Computed values

[SevenNet-0 (machine-learned potential)] hexagonal HfWN₂ (space group P6̄m2), (0001) biaxial strain, ε = +1.2%: energy relative to the unstrained cell = 3.591 meV/atom, mean in-plane stress, positive in tension = 4.127 GPa
[PBE] spinel CdCr2S4 (space group Fd-3m), +0.5% biaxial strain in the (001) plane (remark: without LO-TO splitting): highest zone-center phonon = 365 cm-1 [measured: unstrained CdCr2S4 (cubic spinel, Fd-3m): highest zone-centre phonon = 396 cm⁻¹ (single crystal, Raman scattering)]
[r2SCAN] tetragonal NbMoO₅ (space group I4mm): density = 3.503 g/cm³, mean distance to the nearest neighbour = 1.868 Å, lattice constant a = 5.230 Å
[PBE] CdGeNSb (space group P3m1): volume = 22.9 Å³/atom
[HSE06@PBE] BaCdPF (space group P4/nmm), +4.5% biaxial strain in the (001) plane: calculated band gap = 1.46 eV
[HSE06] tetragonal YGaAl₂N₄ (space group P4̄2m), using the InGaAl₂N₄ cell parameters: calculated smallest direct gap = 4.104 eV
[r2SCAN] rhombohedral Ag₂Cu₂Al (space group R3m), (0001) biaxial strain, ε = -0.8%: density of states within about 0.2 eV of the Fermi level = 0.274 states/eV per atom
[PBE] monoclinic ScGaSi₂O₇ (space group C2), pressure: 15 GPa: calculated band gap = 4.71 eV
[GW (G₀W₀@PBE)] cubic ordered Sn₀.₂₅Si₀.₇₅C (space group P4̄3m), -2.4% [111] uniaxial strain: calculated band gap = 2.31 eV
[LDA] CsAgF₃ perovskite: volume = 16.2 Å³/atom [measured: volume = 17.94 Å³/atom (diffraction)]
[PBE0] orthorhombic CdBeSeTe (space group Pmm2): calculated band gap = 2.43 eV
[PBEsol] trigonal Zn₃HgSTe₃ (space group P3m1): density = 6.176 g/cm³, mean distance to the nearest neighbour = 2.546 Å, lattice constant a = 4.240 Å, lattice constant c = 14.02 Å, mean distance from the Zn site to its 4 nearest neighbours = 2.567 Å
[PBE] 2H-BaMnO₃ (space group P6₃/mmc) (remark: not the ground state): volume = 14.1 Å³/atom [measured: volume = 13.54 Å³/atom (diffraction)]
[PBE] hexagonal NaLiS (space group P6₃/mmc): volume = 18.0 Å³/atom
[LDA] trigonal MgCdHgS₃ (space group P3m1): elastic Debye temperature = 207.9 K
[PET-OMAD-S+D3(BJ) (machine-learned potential)] monoclinic AuInCl₄ (space group C2/m): volume = 23.8 Å³/atom
[PET-OMAD-S+D3(BJ) (machine-learned potential)] hexagonal ordered In₀.₅Ga₀.₅Se (space group P6̄m2): shear modulus (Hill average) = 17.92 GPa, Young's modulus (Hill average) = 46.11 GPa, elastic constant C11 = 79.90 GPa, elastic constant C12 = 26.92 GPa, elastic constant C13 = 16.10 GPa, elastic constant C33 = 54.79 GPa
[LDA] trigonal PbSi₂CGe₂ (space group P3m1), (0001) biaxial strain, ε = +1.6%: density of states within about 0.2 eV of the Fermi level = 0.253 states/eV per atom
[revPBE] Mg3O2Te (space group P-3m1): density of states within about 0.2 eV of the Fermi level = 0.177 states/eV per atom
[r2SCAN] monoclinic Ge₇Si₅ (space group C2): calculated smallest direct gap = 0.881 eV
[PBE] orthorhombic Sc₂InAl₃N₆ (space group Amm2), (001) biaxial strain, ε = +2%: strain normal to the (001) plane = -1.594 %
[SCAN] rhombohedral LiF₂H (space group R3̄m), (0001) biaxial strain, ε = -1%: calculated smallest direct gap = 9.395 eV
[rigid-ion Morse (force field)] MgZnO2 (space group Pm), +2% biaxial strain in the (010) plane: volume = 12.0 Å³/atom
[PBEsol] trigonal AgCuI₂ (space group P3m1): elastic constant C33 = 69.30 GPa, elastic constant C44 = 8.15 GPa